TiSnS$_{4}$ in C2/m by rev-vdW-DF2 -> volume 21.1 Å³ per atom
AuIn$_{3}$ in P4/mmm by r2SCAN -> energy of formation -0.08 eV per atom
WMoSe$_{4}$ in P$\bar{6}$m2, +1.6% equibiaxial strain in (0001), other strain components zero by vdW-DF -> mean electron mass 0.82 electron masses
cubic Laves phase ScNi$_{2}$, biaxially strained by +0.5% in the (001) plane by PET-OMAD-S (machine-learned potential) -> volume 13.2 Å³ per atom [experiment: unstrained ScNi2 (Fd-3m): volume 13.72 Å³/atom (diffraction)]
Sr2MgWO6 in I4/m, -1% biaxial strain in the (001) plane by PBE0 -> calculated smallest direct gap 5.179 eV [experiment: unstrained Sr2MgWO6 (I4/m): optical gap 3.6 eV (onset of absorption, approximate)]
MgCu$_{3}$S$_{2}$Se$_{2}$ in P3m1 by PBE -> density 4.397 g/cm³, mean distance to the nearest neighbour 2.333 Å, lattice constant a 3.833 Å, lattice constant c 12.97 Å, mean distance from the Cu site to its 4 nearest neighbours 2.333 Å
Pb$_{4}$S$_{3}$Se in P2/c by PBE -> density 7.518 g/cm³, mean distance to the nearest neighbour 2.991 Å, lattice constant a 7.412 Å, lattice constant b 8.562 Å, lattice constant c 7.413 Å, β of the conventional cell 109.5 °
Y$_{2}$InGaN$_{4}$ in R3m by PBE (remark: doubtful: it includes the strain energy of another functional's geometry) -> energy of formation -0.70 eV per atom
BiSbSeTe2 in R3m by vdW-DF-C09 (remark: doubtful: the gap is so narrow that the bands may be crossed or inverted) -> calculated smallest direct gap 0.113 eV
In$_{3}$P$_{2}$As in Cm by MACE-MPA-0 (machine-learned potential) -> elastic Debye temperature 257.4 K
HfMoN$_{2}$ in P$\bar{6}$m2 by PBEsol -> density of states within about 0.2 eV of the Fermi level 0.614 states/eV per atom
YScInN$_{3}$ in P3m1, biaxially strained by +1.5% in the (0001) plane by PBE -> static permittivity 60.4
CsLaNF in R3m, +1.5% uniaxial strain along [11-20] by SCAN -> calculated band gap 1.62 eV
SrWO$_{4}$ in I4$_{1}$/amd by r2SCAN -> bulk modulus 68 GPa [experiment: SrWO4 (scheelite, I41/a): bulk modulus 63 GPa (powder, ADXRD in diamond-anvil cell)]
AuIn2Sn2Sb in R3m, +2.4% biaxial strain in the (0001) plane by PET-MAD-S 1.6 (machine-learned potential) -> energy relative to the unstrained cell 5.709 meV/atom, mean in-plane stress, positive in tension 1.325 GPa
double perovskite Ba$_{2}$MgWO$_{6}$ by PBE -> lattice constant a 8.175 Å, density 7.037 g/cm³, mean distance to the nearest neighbour 2.157 Å, shortest distance from O to its first shell of neighbours 1.950 Å, longest distance from O to its first shell of neighbours 2.137 Å [experiment: a = 8.134 Å (295 K, X-ray diffraction)]
Ta4NbCr3C4 in Pm, +5.4% shear strain between [001] and [010] by SCAN -> density of states within about 0.4 eV of the Fermi level 0.521 states/eV per atom, energy relative to the unstrained cell 18.33 meV/atom, shear stress 8.866 GPa
Pd2Si in Fm-3m, +1.5% biaxial strain in the (001) plane by r2SCAN -> density of states within about 0.2 eV of the Fermi level 0.443 states/eV per atom, mean Fermi velocity 7.185 10⁵ m/s, energy relative to the unstrained cell -1.139 meV/atom, mean in-plane stress, positive in tension 1.590 GPa
PdNi3 in C2/m, +2.4% uniaxial strain along [001], other dimensions held by PBE -> density of states within about 0.2 eV of the Fermi level 1.709 states/eV per atom, spin polarisation near the Fermi level -79.36 %, largest spin moment on one atom 0.744 μB, energy relative to the unstrained cell 4.873 meV/atom, uniaxial stress, positive in tension 5.454 GPa
AsFeO$_{3}$ in R3m by PBE -> mean electron mass 4.44 electron masses
thortveitite-type Mg2As2O7 in C2/m by PBEsol (remark: without LO-TO splitting) -> top optical phonon 972 cm⁻¹ [experiment: highest zone-centre phonon 1006 cm⁻¹ (powder, highest infrared absorption maximum)]
La$_{3}$Y$_{3}$TaNbO$_{14}$ in P1, +1.6% equibiaxial strain in (001), other strain components zero by PBEsol (remark: doubtful) -> mean electron mass 1.70 electron masses
GaAl7As8 in C2/m, -2.25% uniaxial strain along [100] by WC -> calculated band gap 0.00 eV
dhcp Al in P6$_{3}$/mmc, biaxially strained by +2% in the (0001) plane by PBEsol (remark: without LO-TO splitting) -> top optical phonon 327 cm⁻¹